compound	space group	case	theory	remark	result	expt.
Y3AlO6	R3	at 9 GPa	DFT-r2SCAN	-	unit cell dimension a 5.485 Å; c 13.72 Å; crystallographic density D<sub>x</sub> 5.431 g/cc; nearest-neighbor distance averaged over all atoms 1.993 Å; minimum distance from Al to any other atom 1.897 Å	-
orthorhombic SnPb<sub>4</sub>Se<sub>2</sub>Te<sub>3</sub>	Imm2	-	DFT-r2SCAN	-	unit cell dimension a 4.487 Å; unit-cell parameter b 6.397 Å; c 22.50 Å; crystallographic density D<sub>x</sub> 7.651 g/cc; nearest-neighbor distance averaged over all atoms 3.118 Å	-
trigonal Al<sub>5</sub>GaP<sub>5</sub>As	P3m1	-1.2% (0001) biaxial strain	DFT-HSE06	-	unit cell dimension a 3.844 Å; c 19.18 Å; crystallographic density D<sub>x</sub> 2.938 g/cc; nearest-neighbor distance averaged over all atoms 2.363 Å; shortest center-to-vertex distance in the Ga coordination polyhedron 2.358 Å; largest Ga–ligand distance in the first coordination shell 2.448 Å	-
rhombohedral Tl<sub>3</sub>AsS<sub>3</sub>	R3m	-1.6% (0001) biaxial strain	DFT-PBEsol	-	unit cell dimension a 9.295 Å; c 7.107 Å; crystallographic density D<sub>x</sub> 7.347 g/cc; nearest-neighbor distance averaged over all atoms 2.575 Å; shortest center-to-vertex distance in the As coordination polyhedron 2.271 Å; largest As–ligand distance in the first coordination shell 2.271 Å	unstrained Tl3AsS3 (R3m): a = 9.57, c = 6.991 Å (diffraction); unstrained Tl3AsS3 (ellisite, R3m): density 7.1 g/cm³ (synthetic)
AuAgC4N4	P2/c	-	DFT-PBEsol	-	unit cell dimension a 5.854 Å; unit-cell parameter b 5.453 Å; c 12.97 Å; crystallographic density D<sub>x</sub> 3.467 g/cc; nearest-neighbor distance averaged over all atoms 1.345 Å; angle β between the conventional lattice vectors a and c 108.9 degrees	-
monoclinic strontium nitride SrN	C2/m	-	DFT-r2SCAN	-	unit cell dimension a 13.58 Å; unit-cell parameter b 3.773 Å; c 6.738 Å; crystallographic density D<sub>x</sub> 3.923 g/cc; nearest-neighbor distance averaged over all atoms 2.235 Å; angle β between the conventional lattice vectors a and c 94.77 degrees	a = 13.46, b = 3.81, c = 6.723 Å (diffraction, on the paper's own axes)
orthorhombic GeS	Imma	at 6 GPa	r²SCAN+D3(BJ)	-	unit cell dimension a 3.370 Å; unit-cell parameter b 3.898 Å; c 13.50 Å; crystallographic density D<sub>x</sub> 3.921 g/cc; nearest-neighbor distance averaged over all atoms 2.206 Å; shortest center-to-vertex distance in the Ge coordination polyhedron 2.206 Å	GeS (amorphous) at ambient pressure: density 3.31 g/cm³ (red-brown form, specific gravity)
tetragonal Au<sub>3</sub>Mg<sub>4</sub> intermetallic	I4/mmm	+2.4% (110) biaxial strain	DFT-r2SCAN	-	unit cell dimension a 3.555 Å; c 21.22 Å; crystallographic density D<sub>x</sub> 8.526 g/cc; nearest-neighbor distance averaged over all atoms 2.763 Å; shortest center-to-vertex distance in the Au coordination polyhedron 2.687 Å; largest Au–ligand distance in the first coordination shell 3.555 Å	-
hexagonal vanadium germanide V<sub>5</sub>Ge<sub>3</sub>	P6<sub>3</sub>/mcm	+1.5% (0001) biaxial strain	DFT-r2SCAN	doubtful	unit cell dimension a 7.372 Å; c 4.929 Å; crystallographic density D<sub>x</sub> 6.766 g/cc; nearest-neighbor distance averaged over all atoms 2.501 Å; shortest center-to-vertex distance in the Ge coordination polyhedron 2.513 Å; largest Ge–ligand distance in the first coordination shell 2.969 Å	unstrained V5Ge3 (Mn5Si3 type, P63/mcm): a = 7.29 Å
Na2Li2TiS2O2	C2/m	at 8 GPa	DFT-r2SCAN	-	unit cell dimension a 11.26 Å; unit-cell parameter b 3.181 Å; c 7.615 Å; crystallographic density D<sub>x</sub> 3.043 g/cc; nearest-neighbor distance averaged over all atoms 2.056 Å; shortest center-to-vertex distance in the O coordination polyhedron 1.814 Å	-
tetragonal Ir<sub>8</sub>Ni intermetallic	I4/mmm	-1% (110) biaxial strain	DFT-r2SCAN	-	unit cell dimension a 8.102 Å; c 3.787 Å; crystallographic density D<sub>x</sub> 21.34 g/cc; nearest-neighbor distance averaged over all atoms 2.674 Å; shortest center-to-vertex distance in the Ir coordination polyhedron 2.672 Å; largest Ir–ligand distance in the first coordination shell 2.708 Å	-
monoclinic strontium zirconium bismuth oxide Sr<sub>2</sub>ZrBiO<sub>6</sub>	P2<sub>1</sub>/c	uniaxial strain ∥ [010]: -0.75%	DFT-r2SCAN	-	unit cell dimension a 5.898 Å; unit-cell parameter b 5.955 Å; c 10.24 Å; crystallographic density D<sub>x</sub> 6.447 g/cc; nearest-neighbor distance averaged over all atoms 2.194 Å; shortest center-to-vertex distance in the Sr coordination polyhedron 2.510 Å	-